GeZrO4 [R-3m] | rSCAN | atomic volume 10.0 Å3/atom [experimental value: GeZrO4 (I41/a): volume = 10.41 Å³/atom (diffraction)]
MnCoAl2 [P4/mmm], (110) plane strained biaxially by +2.4% | PBEsol | lattice strain Δd/d_0 of the (110) planes -2.240 %
Ag2CuSn [P-6m2] | PBEsol | atomic volume 17.5 Å3/atom
MgSiAs2O8 [Amm2] | MACE-MPA-0+D3(BJ) (machine-learned potential) | lowest ω_opt(Γ) (< 0 if imaginary) 115.4 cm⁻¹
ZnGa2S2Se2 [Cmm2] | LDA | lowest ω_opt(Γ) (< 0 if imaginary) 81.76 cm⁻¹
CsRbPdIBr5 [Imm2] | r²SCAN (remark: doubtful) | reciprocal of the direction-averaged inverse hole effective mass 0.975 m_e
lithium arsenide [P6_3/mmc] | PBEsol (remark: without LO-TO splitting) | highest Γ-point phonon frequency 464 cm⁻¹
NiAs-type barium oxide | r²SCAN | ΔH_f -2.69 eV per atom [experimental value: BaO (cubic, Fm-3m): formation enthalpy = -548.1 kJ/mol (298 K)]
yttrium orthoaluminate [Imma] | r²SCAN | atomic volume 10.1 Å3/atom [experimental value: YAlO3 (P63/mmc): volume = 12.34 Å³/atom (diffraction)]
boron oxide [R-3c] | rev-vdW-DF2 | atomic volume 10.0 Å3/atom [experimental value: B2O3 (P3121): volume = 9.05 Å³/atom (diffraction)]
ScInAlN3 [P3m1], (0001) plane strained biaxially by +0.5% | MS2 | theoretical E_g (direct) 2.682 eV
Cs2NaAlCl6 [Fm-3m], -3% biaxial strain in the (001) plane | GLLB-SC | theoretical E_g (direct) 7.771 eV
InGaAl2P4 [Pm], -0.75% uniaxial strain along [010] | r²SCAN (remark: doubtful) | electron band mass 0.28 m_e
Mn2Fe5Pt [Amm2] | PET-OMat-S (machine-learned potential) | ΔH_f 0.04 eV per atom
Si4GeC3 [P-43m], uniaxially strained by -0.5% along [111] | PBE | a 4.691 Å | ρ 3.555 g cm⁻³ | average nearest-neighbor distance 2.004 Å | d_min(Ge–first shell) 2.221 Å | distance from Ge to its farthest first-shell neighbor 2.223 Å | avg. transverse strain ε_T 0.091 %
TiVC2 [Pmmm] | LDA | theoretical band-gap energy 0.00 eV
ordered AlP0.25As0.75 [Amm2] | PBEsol | atomic volume 22.3 Å3/atom
alpha-silicon nitride, (11-20) plane strained biaxially by +1% | PBEsol | electron band mass 0.70 m_e [experimental value: Si3N4 (amorphous): electron mass = 0.5 m_e (film, approximate value)]
CoNi3GeSi3 [Pm], (001) plane strained biaxially by -2.4% | LDA | theoretical band-gap energy 0.00 eV
Ca2FeCoO5 [Cc] | PBE+U | atomic volume 12.6 Å3/atom [experimental value: Ca2FeCoO5 (Pbcm): volume = 12.24 Å³/atom (293 K, diffraction)]
ordered Ti0.8Zr0.2N [Immm] | r2SCAN+rVV10 | electronic density of states near the Fermi level (within about 0.2 eV) 0.407 states/eV per atom
LiMnF3 [P6_322] | r²SCAN (remark: not the ground state) | magnetic moment 1.00 μB/atom
CuGaSSe [Pmm2], (001) plane strained biaxially by +2%, remaining dimensions unchanged | PET-OMAD-S+D3(BJ) (machine-learned potential) | total energy per atom referenced to zero strain 8.071 meV per atom | average in-plane stress (tensile positive) 3.208 GPa
TaCrN2 [P3m1] | PBE | atomic volume 11.8 Å3/atom